Computed values

| crystal | space group | system | theory | remark | volume [Å³ per atom] | lab value |
|---|---|---|---|---|---|---|
| Cs2Rb2KCuBi2 | R-3m | - | GGA-PBEsol | - | 41.5 | - |
| He | P63/mmc | - | r²SCAN+D3(BJ) | doubtful: two programs disagree under rVV10 | 45.9 | - |
| MgZnO2 | Cm, #8 | -1.6% equibiaxial strain in (001) | r²SCAN | - | 11.6 | - |
| La2MgN3 | Immm | - | HSE | - | 16.0 | - |
| CuZnHgBSe4 | I-4 | +0.5% uniaxial strain along [100] | HSE | - | 21.1 | - |
| CsLaSn2O6 | P4/mmm, #123 | - | GGA-PBEsol | - | 13.9 | - |
| C2H4Sb4 | Cc, #9 | at 3 GPa | LDA | - | 15.2 | - |
| Mg2AuInS4 | I-42m, #121 | +2% equibiaxial strain in (001) | GGA-PBEsol | - | 23.1 | - |
| Hf5Zn | P4/mmm, #123 | - | MS-PBEl | - | 20.6 | - |
| CsRbOsO4 | I-4, #82 | - | r²SCAN | - | 26.9 | - |
| BeZnGe2N4 | I-4, #82 | - | PET-OMAD-S (machine-learned potential) | - | 10.2 | - |
| SrCa2Ga4O9 | R32, #155 | - | r²SCAN | - | 11.7 | - |
| C8H6BrN3O2 | P-1 | -2.4% biaxial strain in the (001) plane | r²SCAN+rVV10 | - | 10.2 | unstrained C8H6BrN3O2 (P-1): volume = 11.27 Å³/atom (298 K, diffraction) |
| MgCd3O4 | Cmmm, #65 | Cmmm ordered phase | GGA-PBEsol | - | 12.1 | - |
| Lu2MoO6 | I-42m, #121 | - | r²SCAN | - | 13.6 | - |
| Pt2AgNiSi4 | Pm | - | BLYP | - | 16.4 | - |